Calculated properties

With LAK, we obtain for rhombohedral InLiO₂ (space group R-3m) (-0.75% uniaxial strain along [0001]) a V/N of 11 Å3/atom.

Calculations on orthorhombic Al₂LiNaO₄ (space group C222₁) with DFT-PBEsol yield a formation energy per atom of -2.7 eV atom⁻¹.

With PET-MAD-S 1.6+D3(BJ) (machine-learned potential), we obtain for orthorhombic HfO₄Sn (space group Cmmm) (+2.4% uniaxial strain along [001], other dimensions held) an E_strain of 9.476 meV atom⁻¹ and an axial stress under uniaxial loading (tensile positive) of 10.16 GPa.

Calculations on hexagonal S₃SrV (space group P6₃/mmc) with DFT (LDA) (remark: doubtful: it includes the strain energy of another functional's geometry) yield a formation energy per atom of -1.6 eV atom⁻¹.

In experiments on Ni (phase not stated), the bulk modulus is 184.9 GPa (single crystal, 220 K, cubic, derived from single-crystal elastic constants). With MEAM (force field), we obtain for hcp Ni (space group P6₃/mmc) a bulk modulus B0 of 187 GPa.

Calculations on CuCd (space group Pm-3m) with PET-OMat-S (machine-learned potential) (remark: without LO-TO splitting) yield a highest optical phonon frequency at Γ of 154 cm^-1.

Calculations on MgAl3 (space group Cmmm) (-3% biaxial strain in the (001) plane) with DFT-PBEsol (remark: without LO-TO splitting) yield a highest optical phonon frequency at Γ of 363 cm^-1.

Experimentally, Pt (Fm-3m) has a volume of 15.08 Å³/atom (diffraction). With DFT-PBEsol, we obtain for cubic Pt (space group Fm-3m) a V/N of 15 Å3/atom.

Calculations on monoclinic Co₂₂ErSmTa₂ (space group Cm) with DFT-PBE yield a lattice parameter a of 11.85 Å, a lattice constant b of 4.671 Å, a length of lattice vector c of 11.85 Å and a β angle of the conventional unit cell of 90.20 deg.

Calculations on Pt6GeSi2 (space group P-6) with DFT-r2SCAN yield a mean density of states in a window of roughly ±0.2 eV centred on EF of 0.196 states/eV per atom.

Calculations on NaLi2F3 (space group P21/m) with SevenNet-l3i5 (machine-learned potential) yield a bulk modulus B0 of 45 GPa.

With PET-OMat-S (machine-learned potential), we obtain for orthorhombic FeMn₂PtZn₄ (space group Pmmm) (-1% uniaxial strain along [100]) an E_strain of 0.668 meV atom⁻¹ and an axial stress under uniaxial loading (tensile positive) of -1.564 GPa.

In experiments on unstrained PbS2Sn (Pnma), the optical gap is 1.05 eV. Calculations on rhombohedral PbS₂Sn (space group R-3m) (on the lattice of PbSnSe2) with HSE06@PBE yield a calculated VBM–CBM gap of 0.5 eV.

With DFT-PBE, we obtain for cubic GaSb (+0.75% uniaxial strain along [110]) an E_strain of 0.298 meV atom⁻¹ and an axial stress under uniaxial loading (tensile positive) of 0.524 GPa.

Experimentally, AsLa (Fm-3m) has a bulk modulus of 92 GPa. Calculations on hexagonal AsLa (space group P6₃/mmc) (started as NiAs type) with DFT-r2SCAN yield a bulk modulus B0 of 65 GPa.

With WC, we obtain for PtNiSi2 (space group Pmn21) a mean density of states in a window of roughly ±0.2 eV centred on EF of 0.289 states/eV per atom.

With PET-OMAD-S (machine-learned potential), we obtain for tetragonal CNNb₂ (space group P4/mmm) (-1% biaxial strain in the (001) plane) an E_strain of 5.076 meV atom⁻¹ and a direction-averaged in-plane stress σip (positive for tension) of -7.763 GPa.

Calculations on Rb2CaH2Cl2 (space group P4/mmm) with PBE+D3(BJ) (remark: doubtful: the cell is unstable against strain in DFT) yield a stiffness matrix element C11 of 41.41 GPa, a stiffness matrix element C12 of 17.39 GPa, a stiffness matrix element C13 of -0.47 GPa, a stiffness matrix element C33 of 11.76 GPa and a stiffness matrix element C44 of -5.96 GPa.

Calculations on orthorhombic CdO₁₀Sn₄Zn (space group Amm2) (-1% biaxial strain in the (010) plane) with MACE-MPA-0 (machine-learned potential) yield an E_strain of 1.820 meV atom⁻¹ and a direction-averaged in-plane stress σip (positive for tension) of -2.087 GPa.

With DFT-PBEsol, we obtain for trigonal AuCuSn₂ (space group P-3m1) (-2.4% uniaxial strain along [0001]) (remark: without LO-TO splitting) a highest optical phonon frequency at Γ of 239 cm^-1.

With r2SCAN+rVV10, we obtain for rhombohedral AlGaMg₃O₆ (space group R3m) (+1% uniaxial strain along [0001]) (remark: doubtful) a hole effective mass (harmonic mean over directions) of 2.902 m_e.

With revPBE+D3(BJ), we obtain for cubic Li₃Sb (space group Fm-3m) (remark: without LO-TO splitting) a highest optical phonon frequency at Γ of 412 cm^-1.

Calculations on HfTi3O8 (space group P2) (-1% uniaxial strain along [001]) with DFT-PBEsol yield an E_strain of 0.867 meV atom⁻¹ and an axial stress under uniaxial loading (tensile positive) of -2.461 GPa.

Calculations on rhombohedral GeN₈Si₅ (space group R-3m) (-0.75% biaxial strain in the (0001) plane) with DFT-PBEsol yield a lattice parameter a of 5.487 Å, a length of lattice vector c of 13.63 Å, a density of 4.557 g/cc, a mean nearest-neighbour distance of 1.809 Å, a d_min(Si–first shell) of 1.767 Å and a longest center-to-vertex distance in the Si coordination polyhedron of 1.901 Å.

With BLYP, we obtain for hexagonal LuSe (space group P6₃mc) (remark: doubtful: it includes the strain energy of another functional's geometry) a total energy with respect to the NaCl-type structure of 288.1 meV atom⁻¹.

Measurements on BN (hexagonal layered, P63/mmc) find a smallest direct gap of 6.36 eV (film, 300 K, photocurrent excitation spectroscopy). With GFN1-xTB (tight binding), we obtain for hexagonal BN (space group P-6m2) (-0.8% biaxial strain in the (0001) plane) a calculated lowest direct band-gap energy E_dir of 4.035 eV.

Calculations on monoclinic IrNi₃Si₄ (space group Pm) (-1% biaxial strain in the (100) plane) with GFN1-xTB (tight binding) (remark: doubtful: it relaxed to a cell whose proportions differ from the given one's by over 8%) yield a V/N of 14 Å3/atom.

With rVV10, we obtain for rhombohedral Cl₃V (space group R-3) (+1.5% biaxial strain in the (0001) plane) (remark: not the ground state) a strain along the (0001) plane normal of -0.656 %.

Calculations on rhombohedral Co₃PtSi₄ (space group R3) with DFT-PBEsol yield a formation energy per atom of -0.6 eV atom⁻¹.

Calculations on tetragonal LaO₄PbSc (space group I4mm) (+3% uniaxial strain along [001]) with SevenNet-0 (machine-learned potential) yield a V/N of 15 Å3/atom.

With PET-OMAD-S (machine-learned potential), we obtain for orthorhombic Ag₃Li₃Sn₂ (space group Pmm2) (remark: without LO-TO splitting) a highest optical phonon frequency at Γ of 398 cm^-1.

With PET-MAD-S 1.6 (machine-learned potential), we obtain for Y3Si6N11 (space group P4bm) a V/N of 12 Å3/atom.